CdZnO2 [R3m]
functional: GGA-PBE
volume per atom: 14.5 Å^3/atom

AuInSTe [I212121]
functional: rev-vdW-DF2
volume per atom: 29.0 Å^3/atom

TiNi4SiO8 [F-43m, #216]
functional: PBE+U
volume per atom: 10.1 Å^3/atom

Ge2Si3 [R3m, #160], +2% biaxial strain parallel to (0001)
functional: r²SCAN
volume per atom: 21.8 Å^3/atom

Li2La [P6/mmm, #191]
functional: PET-MAD-S 1.6 (machine-learned potential)
volume per atom: 26.5 Å^3/atom

IrPdGe [P63/mmc, #194]
functional: PET-MAD-S 1.6 (machine-learned potential)
volume per atom: 14.5 Å^3/atom

K2SnTe3 [Cmce], -0.75% biaxial strain in the (010) plane
functional: PET-OMAD-S (machine-learned potential)
volume per atom: 34.6 Å^3/atom
observed: unstrained K2SnTe3 (Cmce): volume = 36.01 Å³/atom (170 K, diffraction)

PtGdGe3 [Cmmm, #65]
functional: PBE+U
volume per atom: 20.5 Å^3/atom